Computed values

Compound & Symmetry & Case & Theory & Remark & Result & experiment \\
\hline
Ni2CaAs2 & P4/nmm & -4.5% biaxial strain in (001), no Poisson relaxation & r2SCAN meta-GGA & doubtful: the k-mesh, or the interpolation on it, may be too coarse & electronic DOS in a window of about ±0.2 eV centered on the Fermi energy 0.521 states/eV per atom & - \\
PtTa8 & I4/mmm & - & SCAN+rVV10 & - & electronic DOS in a window of about ±0.2 eV centered on the Fermi energy 0.683 states/eV per atom & - \\
rock-salt plutonium bismuthide & - & - & PBEsol+SOC & - & electronic DOS in a window of about ±0.2 eV centered on the Fermi energy 3.603 states/eV per atom; largest single-site spin moment (m_max) 4.718 μ_B; maximum magnitude of the site-projected orbital moment 2.964 μ_B & ordered moment = 0.5 μB (for Pu) \\
NbTiSb & I4mm & - & r2SCAN+rVV10 & - & electronic DOS in a window of about ±0.2 eV centered on the Fermi energy 0.553 states/eV per atom; mean Fermi speed 3.891 10⁵ m/s & - \\
FeMo3V4 & P4/mmm & - & DFT (PBEsol) & - & electronic DOS in a window of about ±0.2 eV centered on the Fermi energy 0.688 states/eV per atom; spin polarization near the Fermi level 13.19 %; largest single-site spin moment (m_max) 1.097 μ_B & - \\
CuNaPS4 & I-4 & at the lattice parameters of AgCuPS4 & DFT (PBEsol) & doubtful: a control may not isolate what it is meant to, or may not be quite as described & electronic DOS in a window of about ±0.2 eV centered on the Fermi energy 0.909 states/eV per atom & - \\
Zn4CuAg & C2/m & -4.5% biaxial strain in (100), no Poisson relaxation & r2SCAN+D3(BJ) & - & electronic DOS in a window of about ±0.2 eV centered on the Fermi energy 0.185 states/eV per atom; average of the two in-plane principal stresses (tension taken as positive) -15.19 GPa & - \\
SnCoMg2 & P63/mmc & - & PBEsol+SOC & - & electronic DOS in a window of about ±0.2 eV centered on the Fermi energy 0.573 states/eV per atom & - \\
Ni2PtIrW2 & P4mm & - & r2SCAN meta-GGA & doubtful & electronic DOS in a window of about ±0.2 eV centered on the Fermi energy 0.879 states/eV per atom & - \\
PbPt2Y & P63/mmc & - & HSE06 hybrid DFT & - & electronic DOS in a window of about ±0.2 eV centered on the Fermi energy 0.371 states/eV per atom & - \\
BaSrZn2 & R3m & - & r2SCAN meta-GGA & - & electronic DOS in a window of about ±0.2 eV centered on the Fermi energy 0.893 states/eV per atom; mean Fermi speed 2.856 10⁵ m/s; G_VRH 6.29 GPa; E_Hill 16.72 GPa; C11 36.89 GPa; C12 15.85 GPa & - \\
In5Pd4Co & P4/mmm & - & BEEF-vdW & - & electronic DOS in a window of about ±0.2 eV centered on the Fermi energy 0.433 states/eV per atom; spin polarization near the Fermi level -9.10 %; largest single-site spin moment (m_max) 0.840 μ_B & - \\
GeSi2C2Sn & I-4m2 & - & DFT-LDA & - & electronic DOS in a window of about ±0.2 eV centered on the Fermi energy 0.114 states/eV per atom & - \\
Y2CrMoCSi2 & Cm & - & HSE12+SOC & - & electronic DOS in a window of about ±0.2 eV centered on the Fermi energy 0.152 states/eV per atom & - \\
CdPd2Ag & Fm-3m & - & LDA (VWN) & - & electronic DOS in a window of about ±0.2 eV centered on the Fermi energy 0.260 states/eV per atom; mean Fermi speed 8.113 10⁵ m/s & - \\
ZnSc3N & Cmcm & - & r2SCAN meta-GGA & - & electronic DOS in a window of about ±0.2 eV centered on the Fermi energy 0.868 states/eV per atom & - \\
Heusler AlPd2Ti & Fm-3m & - & HSEsol & - & electronic DOS in a window of about ±0.2 eV centered on the Fermi energy 0.646 states/eV per atom; mean Fermi speed 3.983 10⁵ m/s & - \\
InNb6Ti & Amm2 & pressure: 4.5 GPa & DFT (PBEsol) & - & electronic DOS in a window of about ±0.2 eV centered on the Fermi energy 0.898 states/eV per atom & - \\
HfFeSb & P63mc & - & WC & - & electronic DOS in a window of about ±0.2 eV centered on the Fermi energy 0.701 states/eV per atom; spin polarization near the Fermi level -79.15 %; largest single-site spin moment (m_max) 0.924 μ_B; magnetocrystalline anisotropy energy E_MCA (positive favors an easy axis) -0.043 meV/atom; volumetric magnetocrystalline anisotropy K_mc (positive for easy axis, negative for easy plane) -0.398 MJ/m³; orbital moment of the most magnetic element 0.052 μ_B & - \\
CrCu2GeSe4 & I-42m & - & DFT (PBEsol) & - & electronic DOS in a window of about ±0.2 eV centered on the Fermi energy 0.479 states/eV per atom; spin polarization near the Fermi level 70.39 %; largest single-site spin moment (m_max) 3.417 μ_B & - \\
Ti3MoRu3Co & P4mm & - & r2SCAN meta-GGA & - & electronic DOS in a window of about ±0.2 eV centered on the Fermi energy 0.408 states/eV per atom; spin polarization near the Fermi level 11.60 %; largest single-site spin moment (m_max) 1.681 μ_B & - \\
Pt3Cr & P63/mmc & - & v2-sregTM & - & electronic DOS in a window of about ±0.2 eV centered on the Fermi energy 1.518 states/eV per atom; spin polarization near the Fermi level 51.56 %; largest single-site spin moment (m_max) 2.642 μ_B & Pt3Cr (Pm-3m): ordered moment = 2.22 μB (for Cr, 300 K, ordered alloy) \\
Ni3Fe3Cu2 & Cmmm & - & r2SCAN meta-GGA & - & electronic DOS in a window of about ±0.2 eV centered on the Fermi energy 0.633 states/eV per atom; spin polarization near the Fermi level -57.43 %; largest single-site spin moment (m_max) 3.095 μ_B & - \\
Ti2N2Se & P63/mmc & at the lattice parameters of Hf2N2Se & DFT (PBEsol) & - & electronic DOS in a window of about ±0.2 eV centered on the Fermi energy 0.215 states/eV per atom; G_VRH 33.39 GPa; E_Hill 85.38 GPa; C11 128.5 GPa; C12 54.47 GPa; C13 33.19 GPa & - \\